{"compound": "Pb3CdSSe3", "space_group": "Imm2", "system": "sheet, 1 layer", "method": "PET-OMat-S (machine-learned potential)", "remark": "doubtful: it includes the strain energy of another functional's geometry", "formation energy [eV/atom]": -0.47}
{"compound": "V8W5", "space_group": "R-3m", "method": "v2-sregTM", "density of states within about 0.4 eV of the Fermi level [states/eV per atom]": 0.871}
{"compound": "tetragonal MnFeNi₆", "space_group": "P4/mmm", "system": "Pd at the Ni position (next to 2 Fe, 2 Mn and 8 Ni), 1 of 24 replaced", "method": "r2SCAN", "density of states within about 0.4 eV of the Fermi level [states/eV per atom]": 0.507, "spin polarisation near the Fermi level [%]": -41.15, "net spin moment of the cell [μB]": 43.39, "largest spin moment on one atom [μB]": 3.701}
{"compound": "PdSeO3", "space_group": "P21/m", "method": "mBJ", "calculated band gap [eV]": 1.69, "experimental value": "PdSeO3 (P21/m): optical gap = 2.71 eV (nanostructure, 2 layers, UV-vis absorption)"}
{"compound": "Ca3Ni2Ga4", "space_group": "C2/m", "method": "LDA", "density of states within about 0.2 eV of the Fermi level [states/eV per atom]": 0.565}
{"compound": "monoclinic In₂ZrSe₃", "space_group": "P2₁/m", "method": "r2SCAN+rVV10", "lattice constant a [Å]": 8.197, "lattice constant b [Å]": 3.856, "lattice constant c [Å]": 10.38, "density [g/cm³]": 5.703, "mean distance to the nearest neighbour [Å]": 2.769, "β of the conventional cell [°]": 98.12}
{"compound": "trigonal Pt₅SSe₈Te", "space_group": "P3m1", "system": "neutral Pt vacancy (site 2 of 5), 45-atom simulation cell", "method": "r2SCAN+D3(BJ)", "density of states within about 0.4 eV of the Fermi level [states/eV per atom]": 0.269}
{"compound": "ScS3", "space_group": "P21/m", "method": "OFR2", "remark": "doubtful", "density of states within about 0.4 eV of the Fermi level [states/eV per atom]": 0.181}
{"compound": "MgScPd4Ga2", "space_group": "P4/mmm", "system": "Cu substituting for Pd, 1 in 16", "method": "r2SCAN+rVV10", "density of states within about 0.4 eV of the Fermi level [states/eV per atom]": 0.420}
{"compound": "HgZn4STe4", "space_group": "Imm2", "system": "(100) surface, 6.4 Å film", "method": "PBEsol", "surface energy [J/m2]": 0.33}
{"compound": "(110)-oriented tetragonal TaCu₂Al surface", "space_group": "P4/mmm", "system": "6.1-Å-thick slab", "method": "PBEsol", "surface energy [J/m2]": 2.05}
{"compound": "(100)-oriented tetragonal La₂ScTe₂S₂ surface", "space_group": "I4/mmm", "system": "7.2-Å-thick slab", "method": "PBEsol", "calculated band gap [eV]": 0.00}
{"compound": "rhombohedral Y₃Au₂Al₇", "space_group": "R3̄m", "method": "MACE-MPA-0 (machine-learned potential)", "bulk modulus [GPa]": 89}
{"compound": "cubic perovskite SrFeO₃", "system": "Ba at the Sr position, 1 of 7 replaced", "method": "r2SCAN", "substitution energy [eV]": 0.53}
{"compound": "ScHf3N4", "space_group": "Pm-3m", "method": "r2SCAN", "density of states within about 0.4 eV of the Fermi level [states/eV per atom]": 0.276}
{"compound": "tetragonal MgWRh₆", "space_group": "P4/mmm", "method": "r2SCAN+SOC", "density of states within about 0.4 eV of the Fermi level [states/eV per atom]": 0.799}
{"compound": "Rb2HfCl6", "system": "(10-11) film, about 12 Å thick ({111} on the underlying cubic axes)", "method": "mTASK", "ionization potential [eV]": 7.46}
{"compound": "tetragonal Ba₂AuSb", "space_group": "P4/mmm", "system": "Sr at the Ba position, Sr doping level: 6.25%", "method": "r2SCAN", "lattice constant a [Å]": 5.794, "lattice constant c [Å]": 4.187, "mean distance from the doped site to its 8 nearest neighbours [Å]": 3.494, "change in volume per atom [%]": -0.818}
{"compound": "tetragonal TiFePt₁₄", "space_group": "P4/mmm", "system": "neutral Pt vacancy (site 4 of 5), 32-atom simulation cell", "method": "PBEsol", "density of states within about 0.4 eV of the Fermi level [states/eV per atom]": 1.019, "spin polarisation near the Fermi level [%]": -0.98, "net spin moment of the cell [μB]": 8.354, "largest spin moment on one atom [μB]": 3.230}
{"compound": "monoclinic Ag₂AlGaSe₄", "space_group": "Pc", "method": "HSE06", "calculated band gap [eV]": 1.96}
{"compound": "(110)-oriented half-Heusler ZrIrAs surface", "space_group": "F4̄3m", "system": "8.6-Å-thick slab", "method": "HSE12s", "remark": "doubtful: it includes the strain energy of another functional's geometry", "surface energy [J/m2]": 1.88}
{"compound": "(110)-oriented monoclinic Ba₃Ag₄Sn₂ surface", "space_group": "C2/m", "system": "8.9-Å-thick slab", "method": "r2SCAN+SOC", "density of states within about 0.2 eV of the Fermi level [states/eV per atom]": 0.706}
{"compound": "(100)-oriented orthorhombic Ru₃Ir surface", "space_group": "Imm2", "system": "4.1-Å-thick slab", "method": "LDA", "work function [eV]": 4.60}
{"compound": "YSeF", "space_group": "P63/mmc", "system": "(11-20) surface, 9.9 Å film", "method": "HSE06", "electron affinity [eV]": 3.94}